Within DFT (r2SCAN), GeO2 [Pbca, No. 61] is found to have a lowest optical phonon at the zone centre (negative if imaginary) of 130.8 cm⁻¹, a mean electronic relative permittivity of 3.935 and a long-wavelength refractive index (mean over directions) of 1.984. When GeO2 (P42/mnm) is measured, the electronic permittivity is 4.4 (along c). When GeO2 (amorphous) is measured, the refractive index is 1.607 (at 589 nm).
Within DFT (PBEsol), Mg3Se4Zn [Cm, No. 8] is found to have a bulk modulus of 51 GPa.